A zirconium-for-titanium substitution (Zr_{Ti}) in monoclinic TiNb5 (space group C2/m) (1 out of 4) was studied in r2SCAN meta-GGA, where its unit-cell parameter a equals 4.676 angstrom, its unit-cell edge length b equals 13.98 angstrom, its c-axis lattice parameter equals 3.317 angstrom, its ⟨dNN⟩ (dopant site, 8-fold coordination) equals 2.934 angstrom and its volumetric strain based on volume per atom equals 1.282 %.

A sulfur-for-oxygen substitution (S_{O}) in cubic AcOH (space group F-43m) (1 out of 8) was studied in r2SCAN meta-GGA, where its unit-cell parameter a equals 6.005 angstrom, its ⟨dNN⟩ (dopant site, 4-fold coordination) equals 2.767 angstrom and its volumetric strain based on volume per atom equals 5.399 %.

Within r2SCAN meta-GGA, a niobium-for-scandium substitution (Nb_{Sc}) in trigonal ScNi2P2 (space group P-3m1) (1 out of 6) is found to have a unit-cell parameter a of 3.686 angstrom, a c-axis lattice parameter of 6.013 angstrom, a ⟨dNN⟩ (dopant site, 6-fold coordination) of 2.613 angstrom and a volumetric strain based on volume per atom of -1.232 %.

Within rVV10, an arsenic-for-germanium substitution (As_{Ge}) (3-fold site) in triclinic Ge2SbSe3 (space group P-1) (1 out of 12) is found to have a unit-cell parameter a of 3.817 angstrom, a unit-cell edge length b of 8.324 angstrom, a c-axis lattice parameter of 10.31 angstrom, a ⟨dNN⟩ (dopant site, 3-fold coordination) of 2.528 angstrom and a volumetric strain based on volume per atom of -0.315 %.

Cd substituting for Al in Fr2AlSb2 (space group C2/c) (1 in 6) was studied in r2SCAN meta-GGA, where its unit-cell parameter a equals 10.94 angstrom, its unit-cell edge length b equals 15.79 angstrom, its c-axis lattice parameter equals 7.282 angstrom, its ⟨dNN⟩ (dopant site, 4-fold coordination) equals 2.840 angstrom and its volumetric strain based on volume per atom equals 1.202 %.

Within r2SCAN meta-GGA, an yttrium-for-lutetium substitution (Y_{Lu}) in pyrochlore lutetium stannate (1 out of 8) is found to have a unit-cell parameter a of 10.31 angstrom, a ⟨dNN⟩ (dopant site, 8-fold coordination) of 2.423 angstrom and a volumetric strain based on volume per atom of 0.357 %.

Within r2SCAN meta-GGA, monoclinic GaAl6NP6 (space group Cm) is found to have a unit-cell parameter a of 16.25 angstrom, a unit-cell edge length b of 3.763 angstrom and a c-axis lattice parameter of 9.209 angstrom.

Within r2SCAN meta-GGA, tetragonal Mg5PdAl (space group P4/mmm) is found to have a unit-cell parameter a of 4.511 angstrom and a c-axis lattice parameter of 7.000 angstrom.

Within r2SCAN meta-GGA, a tellurium-for-iodine substitution (Te_{I}) (3-fold site) in rhombohedral Zr6CI12 (space group R-3) (1 out of 24) is found to have a unit-cell parameter a of 14.81 angstrom, a c-axis lattice parameter of 10.26 angstrom, a ⟨dNN⟩ (dopant site, 2-fold coordination) of 2.833 angstrom and a volumetric strain based on volume per atom of -1.200 %.

cubic ZnIn7 (space group Fm-3m) was studied in r2SCAN meta-GGA, where its unit-cell parameter a equals 9.255 angstrom.

When SrCeI4 (C2/c) is measured, b = 14.783 Å (single crystal, single-crystal X-ray diffraction, on the paper's own axes). Within DFT (PBEsol), monoclinic SrCeI4 (space group C2/c) is found to have a unit-cell parameter a of 10.07 angstrom, a unit-cell edge length b of 14.59 angstrom and a c-axis lattice parameter of 7.366 angstrom.

Within HSE06 hybrid DFT, a bismuth-for-germanium substitution (Bi_{Ge}) in orthorhombic germanium(IV) oxide (GeO2) (space group Ama2) (1 out of 12) is found to have a unit-cell parameter a of 8.838 angstrom, a unit-cell edge length b of 9.131 angstrom, a c-axis lattice parameter of 5.164 angstrom, a ⟨dNN⟩ (dopant site, 4-fold coordination) of 2.085 angstrom and a volumetric strain based on volume per atom of 3.415 %.

trigonal Sr6PdNi (space group P-31c) was studied in r2SCAN meta-GGA, where its unit-cell parameter a equals 7.389 angstrom and its c-axis lattice parameter equals 14.31 angstrom.

Within r2SCAN meta-GGA, rhombohedral La8SnBi4Te3 (space group R-3m) is found to have a unit-cell parameter a of 9.337 angstrom and a c-axis lattice parameter of 22.82 angstrom.

A germanium-for-oxygen substitution (Ge_{O}) (5-fold site) in orthorhombic yttrium monoaluminate (YAlO3) (space group Pnma) (1 out of 24) was studied in HSE06 hybrid DFT, where its unit-cell parameter a equals 5.482 angstrom, its unit-cell edge length b equals 7.360 angstrom, its c-axis lattice parameter equals 5.303 angstrom and its volumetric strain based on volume per atom equals 5.470 %.

A silver-for-copper substitution (Ag_{Cu}) in hexagonal CaNi3CuB (space group P6/mmm) (1 out of 6) was studied in r2SCAN meta-GGA, where its unit-cell parameter a equals 5.071 angstrom, its c-axis lattice parameter equals 6.825 angstrom, its ⟨dNN⟩ (dopant site, 6-fold coordination) equals 2.571 angstrom and its volumetric strain based on volume per atom equals 1.500 %.

Within r2SCAN meta-GGA, orthorhombic Y5InGa2 (space group Fmmm) is found to have a unit-cell parameter a of 10.98 angstrom, a unit-cell edge length b of 10.98 angstrom and a c-axis lattice parameter of 14.34 angstrom.

A bismuth-for-palladium substitution (Bi_{Pd}) in hexagonal palladium monotelluride (6.25% Bi doping) was studied in r2SCAN meta-GGA, where its unit-cell parameter a equals 4.222 angstrom, its c-axis lattice parameter equals 5.833 angstrom, its ⟨dNN⟩ (dopant site, 8-fold coordination) equals 3.049 angstrom and its volumetric strain based on volume per atom equals 3.626 %.

Within DFT (PBEsol), a titanium-for-zirconium substitution (Ti_{Zr}) in rhombohedral Mg2ZrNi9 (space group R-3m) (1 out of 4) is found to have a unit-cell parameter a of 4.695 angstrom, a c-axis lattice parameter of 23.37 angstrom, a ⟨dNN⟩ (dopant site, 20-fold coordination) of 2.962 angstrom and a volumetric strain based on volume per atom of -0.571 %.

Within r2SCAN meta-GGA, an antimony-for-tin substitution (Sb_{Sn}) in orthorhombic SrIr2GaSn (space group Cmme) (1 out of 6) is found to have a unit-cell parameter a of 6.220 angstrom, a unit-cell edge length b of 6.214 angstrom, a c-axis lattice parameter of 10.67 angstrom, a ⟨dNN⟩ (dopant site, 5-fold coordination) of 2.609 angstrom and a volumetric strain based on volume per atom of -0.231 %.

orthorhombic MnAu14Ge (space group Amm2) was studied in r2SCAN meta-GGA, where its unit-cell parameter a equals 9.392 angstrom, its unit-cell edge length b equals 5.856 angstrom and its c-axis lattice parameter equals 10.17 angstrom.

A tantalum-for-titanium substitution (Ta_{Ti}) in trigonal TiV3In2C2 (space group P3m1) (1 out of 4) was studied in DFT (PBEsol), where its unit-cell parameter a equals 3.013 angstrom, its c-axis lattice parameter equals 13.64 angstrom, its ⟨dNN⟩ (dopant site, 3-fold coordination) equals 2.119 angstrom and its volumetric strain based on volume per atom equals 0.523 %.

Within r2SCAN meta-GGA, a silver-for-zinc substitution (Ag_{Zn}) (site 2 of 2) in tetragonal Mg4Zn3O7 (space group I4/mmm) (16.7% Ag doping) is found to have a unit-cell parameter a of 2.991 angstrom, a c-axis lattice parameter of 30.42 angstrom, a ⟨dNN⟩ (dopant site, 6-fold coordination) of 2.222 angstrom and a volumetric strain based on volume per atom of 2.487 %.

Experimentally, ZnMoO4 (P2/c) has a = 4.698, b = 5.738, c = 4.896 Å (single crystal, 293 K, single-crystal X-ray diffraction, on the paper's own axes). ZnMoO4 (space group P2/c) was studied in HSE06 hybrid DFT, where its unit-cell parameter a equals 4.704 angstrom, its unit-cell edge length b equals 5.772 angstrom and its c-axis lattice parameter equals 4.868 angstrom.